First-principles data

DFT-PBEsol predicts that 10H-ZnS (under uniaxial strain of -1.5% in the [11-20] direction) has a lattice constant a of 3.789 Å, a lattice constant c of 31.02 Å, a density of 4.239 g/cm³, a mean distance to the nearest neighbour of 2.312 Å, a shortest distance from S to its first shell of neighbours of 2.312 Å and a longest distance from S to its first shell of neighbours of 2.321 Å. Measurements on unstrained ZnS (phase not stated) find a density of 4.09 g/cm³ (Irtran 2). Measurements on unstrained ZnS (wurtzite 10H, P63mc) find a = 3.824, c = 31.2 Å.
GW (G0W0 from PBE) predicts that chalcopyrite MgSiN2 (under uniaxial strain of +3% in the [110] direction) has a calculated smallest direct gap of 5.056 eV. When MgSiN2 (Pna21) is measured, the smallest direct gap is 6.35 eV (film, optical transmittance).
DFT-PBE gives Cs2NaInCl6 (space group Fm-3m) (+0.8% biaxial strain in the (001) plane) (remark: doubtful) a hole mass (harmonic mean over directions) of 1.681 m_e.
DFT-PBEsol predicts that triclinic SnGe2Te3 (space group P1) has a volume of 28 Å³ per atom.
DFT-PBE predicts that trigonal Cd2ZnTe3 (space group P3m1) (-1.2% isotropic strain within the (0001) plane) has a strain normal to the (0001) plane of 0.838 %.
PET-OMat-S (machine-learned potential) predicts that tetragonal Hf3CrC2N2 (space group P4mm) (+1% isotropic strain within the (001) plane) has a volume of 12 Å³ per atom.
DFT-PBE gives rhombohedral Pb4SSe2Te (space group R3m) (+0.5% isotropic strain within the (0001) plane) (remark: doubtful) a hole mass (harmonic mean over directions) of 0.141 m_e.
DFT (LDA) predicts that tetragonal ordered Cd0.5Zn0.5Te (space group P-4m2) has a volume of 31 Å³ per atom.
DFT-PBE predicts that cubic BaTiO3 (space group Pm-3m) has a shear modulus (Hill average) of 107.9 GPa, a Young's modulus (Hill average) of 264.6 GPa, an elastic constant C11 of 278.7 GPa, an elastic constant C12 of 101.7 GPa and an elastic constant C44 of 123.3 GPa. As measured, it has a Young's modulus of 120 GPa (cubic, ceramic, above Tc), a C11 of 214 GPa (cubic), a C12 of 140 GPa (cubic) and a C44 of 119 GPa (cubic). As measured, BaTiO3 (tetragonal, P4mm) has a shear modulus of 67 GPa (polycrystal, 293 K, isotropic average from single-crystal data).
DFT-PBEsol gives ScZnInO4 (space group R3m) (+2.25% biaxial strain in the (11-20) plane, other dimensions held) a hole mass (harmonic mean over directions) of 1.934 m_e and a mean in-plane stress, positive in tension of 6.816 GPa.
EAM (force field) gives cubic TiFe (space group Pm-3m) (+2.4% isotropic strain within the (001) plane) a volume of 14 Å³ per atom. Experimentally, unstrained TiFe (Pm-3m) has a volume of 13.18 Å³/atom (diffraction).
PBEsol+D3 gives AlN (space group Fm-3m) (+2% uniaxial strain along [111]) a lowest optical phonon at the zone centre (negative if imaginary) of 464.8 cm⁻¹.
DFT (LDA) predicts that cubic TiNbRu2 (space group Fm-3m) (remark: doubtful) has a density of states within about 0.2 eV of the Fermi level of 0.910 states/eV per atom.
DFT-PBEsol gives In10SbP3As6 (space group P1) (+4.5% shear strain between [001] and [100]) a mean distance to the nearest neighbour of 2.593 Å, a shortest distance from In to its first shell of neighbours of 2.547 Å and a longest distance from In to its first shell of neighbours of 2.791 Å.
vdW-DF-cx predicts that hexagonal TiN (space group P63/mmc) (lattice parameters set to MoN values) has a density of states at the Fermi level of 0.880 states/eV per atom and a largest spin moment on one atom of 0.000 μB.
GLLB-SC predicts that Ti3PtS8 (space group R-3m) has a mean electron mass of 0.41 electron masses.